Simulation summary

Q: What does DFT-PBEsol give for TiRuCN (P3m1) (same cell size and shape as TiNbCN)?
A: The mean nearest-neighbour (NN) spacing is 2.037 Å and the average Ru-site bond length (6 nearest neighbors) is 2.232 Å.

Q: What does PBE+SOC give for rock salt cesium bromide (Fm-3m) (remark: doubtful)?
A: The hole effective mass (harmonic mean over directions) is 1.363 m_e.

Q: What does DFT-PBE give for bcc tantalum metal?
A: The cell volume per atom is 18.3 Å3/atom.
In the lab, Ta (Im-3m) shows a volume of 18.06 Å³/atom (diffraction).

Q: What does DFT-PBEsol give for zirconium dialuminide (P6/mmm) (remark: doubtful)?
A: The mean density of states in a window of roughly ±0.2 eV centred on E_F is 0.399 states/eV per atom.

Q: What does DFT-r2SCAN give for Mo3Ni (Pm-3m)?
A: The compression modulus is 255 GPa.

Q: What does DFT-PBE give for AuCu3-type ScGa3?
A: The cell volume per atom is 17.5 Å3/atom.
In the lab, it shows a volume of 17.17 Å³/atom (diffraction).

Q: What does DFT (LDA) give for VNbC (I-4m2) (same cell size and shape as VMoC)?
A: The mean density of states in a window of roughly ±0.2 eV centred on E_F is 0.834 states/eV per atom.

Q: What does DFT-PBEsol give for KI (Fm-3m) (at 3 GPa)?
A: The compression modulus is 26 GPa.
In the lab, KI (Fm-3m) at ambient pressure shows a bulk modulus of 11.7 GPa.